{"compound": "tantalum antimonide Ta5Sb", "space_group": "#65", "method": "HSE06", "remark": "doubtful: it includes the strain energy of another functional's geometry", "relative energy E_rel (reference: P2/m structure) [meV per atom]": 1.50}
{"compound": "manganese cadmium germanide Mn3CdGe2", "space_group": "#191", "method": "LDA", "calculated band gap E_g [eV]": 0.00}
{"compound": "C5H5NO3", "space_group": "#2", "method": "optPBE-vdW", "remark": "doubtful: it includes the strain energy of another functional's geometry", "enthalpy of formation [eV per atom]": -0.41}
{"compound": "hexagonal cadmium telluride", "expt.": "CdTe (P63mc): band gap 1.47 eV (film, UV-Vis absorption)", "method": "r2SCAN", "calculated band gap E_g [eV]": 1.20}